Formula, Space group, System, Functional, Remark, Result, measured
ZnO, P6_3mc, conduction electrons, r2SCAN+SOC, -, thermopower S with 1e+18 carriers/cm³ at 900 K -431 μV/K; thermopower S with 1e+19 carriers/cm³ at 900 K -240 μV/K; thermopower S with 1e+20 carriers/cm³ at 900 K -90 μV/K, -
Na4UO5, I4/m, -, r2SCAN, -, atomic volume 13.0 A^3/atom, -
NaMgF3, Pnma, at 300 K, r2SCAN, -, "intragrain lattice thermal conductivity along a for a grain size of 100 nm 3.1 W/(m K); b-axis lattice thermal conductivity of a single 100 nm grain 3.4 W/(m K); single-grain lattice thermal conductivity κ_l (c axis, 100 nm grain) 3.3 W/(m K)", -
SrCaSn2O6, Pmc21, -, r2SCAN, -, elastic constant C44 86.8 GPa; elastic constant C55 98.2 GPa; elastic constant C66 84.3 GPa, -
Ho(SeO3)F, P2_1/c, for T = 300 K, r2SCAN, -, κ_ph ∥ a 3.5 W/(m K); lattice thermal conductivity κ_l in the b direction 2.8 W/(m K); c-axis lattice thermal conductivity 2.7 W/(m K), -
CaRu2P2, I4/mmm, holes, r2SCAN+SOC, "The undoped crystal's own electrons and holes change the coefficient by 10 μV/K or more up to 10²¹ per cm³ at 300 K, up to 10²¹ at 600 K and up to 10²¹ at 900 K, and the second set's often at heavier doping and lower temperature too. Those values, of which some even have their sign reversed, hang on the overlap, and on giving electrons and holes the same relaxation time. r2SCAN can close a real gap. HSE06 gives these bands no gap", thermopower S with 1e+18 carriers/cm³ at 900 K -2 μV/K; thermopower S with 1e+19 carriers/cm³ at 900 K -2 μV/K; thermopower S with 1e+20 carriers/cm³ at 900 K -2 μV/K; thermopower S with 1e+21 carriers/cm³ at 900 K -2 μV/K, -
Ag2InGaTe4, I-4, -, HSE06+SOC, -, "S (undoped, τ ∝ 1/DOS, 600 K) -783 μV/K; S (undoped, τ ∝ 1/DOS, 900 K) -522 μV/K", -
cubic BaZrO3, Pm-3m, -, r2SCAN, -, strongest IR peak position 198 cm^-1; I_IR of the strongest band 3336 km/mol; total intensity of the IR-active modes 6864 km/mol; highest infrared-active longitudinal optical mode frequency 691 cm^-1, -
Ca6ZrO8, Fm-3m, for T = 300 K, r2SCAN, -, cutoff frequency for 50% of the phonon heat transport in 100 nm grains 100 cm^-1; cutoff frequency for 90% of the phonon heat transport in 100 nm grains 255 cm^-1, -
ScGa7N8, Cm, -, r2SCAN, -, average linear thermal expansion coefficient at 300 K 3.9 10⁻⁶/K; mean coefficient of linear thermal expansion from 300 to 1000 K 5.4 10⁻⁶/K; mean linear CTE at 300 K (full QHA) 3.9 10⁻⁶/K; Gruneisen constant at 300 K 0.85; rate of pressure rise with temperature at constant volume at 300 K 2.1 MPa/K; ΔV_ZP/V_static 0.69 % of volume, -
spinel CuFeCr4S8, -, -, r2SCAN, -, specific heat (300 K) 0.534 J g⁻¹ K⁻¹, -
2H-NbS2, -, -, r2SCAN+rVV10, -, calculated bandgap 0.15 eV, "band gap = 0 eV (a metal, no gap)"
TaP, I4_1md, -, HSE06+SOC, -, number density of carriers of each sign without doping at 300 K 3.6e+19 cm⁻³; number density of carriers of each sign without doping at 600 K 7.8e+19 cm⁻³; number density of carriers of each sign without doping at 900 K 1.5e+20 cm⁻³, -
Y3Ir2AuIn3, P-62m, -, r2SCAN, -, phonon cutoff energy 23 meV, -
NaZnAs, P4/nmm, -, r2SCAN, -, average on-site IFC (Na) 31 N/m; average on-site IFC (Zn) 72 N/m; average on-site IFC (As) 103 N/m, -
Bi2Cu2O2SeS, P4mm, -, r2SCAN, -, bismuth phonon band centre 90 cm^-1; copper phonon band centre 91 cm^-1; oxygen phonon band centre 357 cm^-1; selenium phonon band centre 126 cm^-1; sulfur phonon band centre 217 cm^-1, -
Ba2MnTeSe2, Pnma, at 300 K, r2SCAN+rVV10, -, "intragrain lattice thermal conductivity along a for a grain size of 100 nm 1.2 W/(m K); b-axis lattice thermal conductivity of a single 100 nm grain 1.7 W/(m K); single-grain lattice thermal conductivity κ_l (c axis, 100 nm grain) 1.0 W/(m K)", -
Ba6Sc2W3O18, R-3m, -, r2SCAN, -, ⟨ħω_LO⟩ 65 meV, -
Zr6CuBi2, P-62m, -, PBEsol+SOC, -, bulk resistivity at room temperature 68.0 uOhm cm, -
Ba4Bi2O, I4mm, -, HSE06+SOC, -, intrinsic σ/τ along the a axis at 300 K 0.00012 ×10¹⁸ per Ω m s; intrinsic σ/τ along the a axis at 600 K 0.035 ×10¹⁸ per Ω m s; intrinsic σ/τ along the a axis at 900 K 0.29 ×10¹⁸ per Ω m s; intrinsic c-axis conductivity per unit relaxation time (σ_c/τ) at T = 300 K 1.3e-05 ×10¹⁸ per Ω m s; intrinsic c-axis conductivity per unit relaxation time (σ_c/τ) at T = 600 K 0.0039 ×10¹⁸ per Ω m s; intrinsic c-axis conductivity per unit relaxation time (σ_c/τ) at T = 900 K 0.034 ×10¹⁸ per Ω m s, -
SrAuO2, C2/m, -, r2SCAN, -, Sr RMS displacement per axis at 0 K 0.042 Å; Au RMS displacement per axis at 0 K 0.033 Å; O RMS displacement per axis at 0 K 0.058 Å, -
Cd2Mn3O8, C2/m, -, r2SCAN+U, -, average on-site IFC (Cd) 145 N/m; average on-site IFC (Mn) 460 N/m; average on-site IFC (O) 228 N/m, -
Cs2CeCl6, P-3m1, for T = 300 K, r2SCAN+rVV10, -, "intragrain lattice thermal conductivity along a for a grain size of 100 nm 0.51 W/(m K); b-axis lattice thermal conductivity of a single 100 nm grain 0.51 W/(m K); single-grain lattice thermal conductivity κ_l (c axis, 100 nm grain) 0.40 W/(m K)", -
HfZr2Ni4Sb4, I-42m, -, r2SCAN+SOC, "The undoped crystal's own electrons and holes change the coefficient by 10 μV/K or more up to 10¹⁸ per cm³ at 600 K and up to 10¹⁹ at 900 K, and the second set's often at heavier doping and lower temperature too. Those values, of which some even have their sign reversed, hang on the gap, and on giving electrons and holes the same relaxation time. HSE06 gives these bands a gap of 0.82 eV", intrinsic σ/τ along the a axis at 600 K 0.0093 ×10¹⁸ per Ω m s; intrinsic σ/τ along the a axis at 900 K 0.19 ×10¹⁸ per Ω m s; intrinsic c-axis conductivity per unit relaxation time (σ_c/τ) at T = 600 K 0.011 ×10¹⁸ per Ω m s; intrinsic c-axis conductivity per unit relaxation time (σ_c/τ) at T = 900 K 0.25 ×10¹⁸ per Ω m s, -